NaLi3H8N4 (I-4): calculated and measured properties

Lattice constant c
- calculated, PBEsol: 11.47 Å
- lab: 11.478 Å (X-ray diffraction)

Lattice constant a
- calculated, PBEsol: 4.96 Å
- lab: 5.072 Å (X-ray diffraction)